Simulation summary

1. BiScGaO₄ (R3̄m, no. 166): DFT (r2SCAN) average volume per atom 13 Å3/atom
2. Mg₂SnGeP₄ (I4̄, no. 82): DFT (r2SCAN) density 3.21 g/cm^3, ΔE vs. competing phases 7 meV/atom, cohesive energy Ec 3.42 eV atom⁻¹
3. Mg₂Re₄Si₅ (Ibam, no. 72), start: r²SCAN: G0W0@r²SCAN G0W0 electron lifetime at 2 eV 7.2 fs, inelastic mean free path (IMFP) of 2 eV electrons from G₀W₀ 1.6 nm, hot-hole lifetime at 2 eV (G0W0) 7.5 fs, G0W0 hole inelastic mean free path at 2 eV 1.7 nm, inelastic mean free path (IMFP) of 5 eV electrons from G₀W₀ 1.1 nm
4. CaMgTe2 (P-3m1), bands: hse06, direction: fastest, kelvin: 300, field: 100, length: 50: ensemble Monte Carlo (on r²SCAN's valleys corrected by HSE06) peak drift velocity vp of electrons 1.02 10⁷ cm/s, electric field to reach 90% of the maximum electron drift velocity 120 kV/cm, v_drift (electrons, F = 100 kV/cm) 0.83 10⁷ cm/s, average electron energy at 100 kV/cm 0.088 eV, electron v_avg from x = 0 to 50 nm under an applied field of 100 kV/cm 0.79 10⁷ cm/s, electron drift mobility in the field direction from Monte Carlo simulation 110 cm²/Vs
5. WPd₄ (I4/m, no. 87): DFT (r2SCAN) net magnetization 0.0 μ_B/atom
6. Ta₄CrC₄ (I4/m, no. 87): DFT (r2SCAN) formation energy -0.6 eV atom⁻¹
7. chalcopyrite magnesium silicon arsenide (I4̄2d, no. 122): DFT (r2SCAN) ε∞ (r2SCAN) 8.69
8. TlPb₆BiNiSi₆O₂₁ (R3c, no. 161), temperature: 200: DFT (r2SCAN) (remark: without scattering by spins) max. principal κL (200 K, BTE, r2SCAN) 1.00 W/mK, direction-averaged phonon thermal conductivity of the isotopically pure crystal at 200 K from the Boltzmann transport equation with r2SCAN 0.77 W/mK, BTE-calculated LTC along the a axis at 200 K using r2SCAN 0.66 W/mK, κ_lat,b (200 K, BTE, r2SCAN) 0.66 W/mK, lattice thermal conductivity along the c axis at 200 K (BTE, r2SCAN) 1.00 W/mK
9. D019 ZrNi3 (P63/mmc): DFT (r2SCAN) net magnetization 0.0 μ_B/atom
10. Mg3VO4 (I4/mmm): r²SCAN+U shear modulus 128 GPa, Young modulus 307 GPa
11. Cu₃Au (I4/mmm, no. 139): DFT (r2SCAN) formation energy 0.0 eV atom⁻¹ [lab value: Cu3Au (Pm-3m): formation enthalpy = -29 kJ/mol, or -0.074 eV/atom (320 K)]
12. Ba₃GeO (Pm3̄m, no. 221): r²SCAN+rVV10 density 5.44 g/cm^3, ΔE vs. competing phases 35 meV/atom, cohesive energy Ec 4.23 eV atom⁻¹, N(EF) 0.02 per eV per atom
13. PtTe8 (Fmmm): DFT (r2SCAN) second-largest principal plasma energy ħω_p as a fraction of the largest 0.91, solar-weighted absorptance of a planar surface 29 %, light transmittance τv of a layer of thickness 10 nm under daylight illumination 20 %, plasmonic quality factor −ε1/ε2 at 633 nm 0.65, reflectivity R(λ = 633 nm) 72 %, ΔR between polarizations at 633 nm 21 points
14. zirconium ditelluride (ZrTe₂) (R3̄m, no. 166): r²SCAN+D4 bulk elastic modulus 22 GPa
15. RbBa₄Zr₄N₈F (P4/nmm, no. 129): r²SCAN with the gap of HSE06, with independent particles k_film(193 nm) 1.25, film n at 193 nm 2.28
16. Mn₂HF₃ (Cmcm, no. 63): r²SCAN+U formation energy -2.2 eV atom⁻¹